Calculated properties

ordered Mg$_{0.5}$Cd$_{0.25}$Zn$_{0.25}$O (P4mm) was studied in hybrid DFT (HSE06), where its calculated smallest direct gap equals 3.775 eV.
Sr2TiSnO6 (Fm-3m) was studied in PBE0, where its calculated smallest direct gap equals 5.618 eV.
Experiment gives SiC (cubic, F-43m) a smallest direct gap of 6.0 eV (300 K). Within HSE06@PBE, 2H-SiC (P63mc) is found to have a calculated smallest direct gap of 5.041 eV.
Within DFT (PBEsol), Sn$_{2}$CSiO$_{8}$ (Cmmm) (remark: doubtful: the gap is so narrow that the bands may be crossed or inverted) is found to have a calculated smallest direct gap of 0.217 eV.
PbSiO$_{3}$ (Pm$\bar{3}$m) (sheared by +2.25% between the [001] and [110] axes) was studied in hybrid DFT (HSE06), where its calculated smallest direct gap equals 4.284 eV.
YTlGe$_{2}$N$_{4}$ (I$\bar{4}$) was studied in DFT (PBEsol), where its calculated smallest direct gap equals 0.890 eV.
ordered W$_{0.5}$Mo$_{0.5}$S$_{1.5}$Se$_{0.5}$ (P3m1) ((0001) biaxial strain, ε = -2%) was studied in HSE06@PBE, where its calculated smallest direct gap equals 1.961 eV.
Within HSE06@PBE, ordered Ge$_{0.5}$Sn$_{0.5}$O (P4mm) is found to have a calculated smallest direct gap of 2.611 eV.
Sn2S3Se (P21/m) (-2.25% biaxial strain in the (001) plane) was studied in r²SCAN+D3(BJ), where its calculated smallest direct gap equals 1.062 eV.
Within GLLB-SC, a freestanding sheet of PtSe$_{2}$ (uniaxial strain ε$_{yy}$ = +1%, y in-plane and ⊥ shortest lattice vector) is found to have a calculated smallest direct gap of 2.147 eV.
Li$_{5}$PS$_{4}$Cl$_{2}$ (Amm2) was studied in GW (G₀W₀@PBE), where its calculated smallest direct gap equals 4.755 eV.
CdZnS2 (P-4m2) (-0.5% biaxial strain in the (110) plane) was studied in GW (G₀W₀@PBE), where its calculated smallest direct gap equals 2.200 eV.
SnGaKO$_{4}$ (P6$_{3}$) was studied in HSE06@PBE, where its calculated smallest direct gap equals 4.088 eV.
Within HSE06@PBE, a sheet of Ga6Te3Se2S (+1% biaxial strain in its plane) is found to have a calculated smallest direct gap of 2.111 eV.
ordered Sn$_{0.2}$Si$_{0.8}$ (R3m) ((0001) biaxial strain, ε = +1.5%) was studied in HSEsol, where its calculated smallest direct gap equals 0.724 eV.
When MoSe1.5Te0.5 (alloy, P63/mmc) is measured, the optical gap is 1.42 eV (1 layer, photoluminescence peak). ordered MoSe$_{1.5}$Te$_{0.5}$ (P3m1) (-1.5% axial strain in the [11$\bar{2}$0] direction) was studied in PBE+D3(BJ), where its calculated smallest direct gap equals 1.184 eV.
ordered Ge$_{0.1}$Si$_{0.9}$ (Cm) (+2% axial strain in the [010] direction) was studied in DFT (PBEsol), where its calculated smallest direct gap equals 0.811 eV.
AlGa$_{2}$ScO$_{6}$ (Cm) (pressurized to 10 GPa) was studied in hybrid DFT (HSE06), where its calculated smallest direct gap equals 5.086 eV.
MgCd4ZnTe6 (Cm) was studied in DFT (PBE), where its calculated smallest direct gap equals 0.842 eV.
Within hybrid DFT (HSE06), LiBaP (P-62m) (+2.4% biaxial strain in the (0001) plane, other dimensions held) is found to have a calculated smallest direct gap of 1.425 eV.
Ga$_{4}$InAlAs$_{6}$ (Cm) ((001) biaxial strain, ε = +2.4%) was studied in PBE0@PBE (remark: doubtful: a single step from semilocal orbitals may not be sound here), where its calculated smallest direct gap equals 1.355 eV.
Experiment gives SnZnO3 (R3c) a band gap of 3.4 eV. Within DFT (PBEsol), SnZnO$_{3}$ (R3c) is found to have a calculated smallest direct gap of 0.999 eV.
Within DFT (PBEsol), HfSiC2 (P3m1) is found to have a calculated smallest direct gap of 0.868 eV.
SiZr$_{2}$TiO$_{8}$ (Pmm2) was studied in hybrid DFT (HSE06), where its calculated smallest direct gap equals 3.868 eV.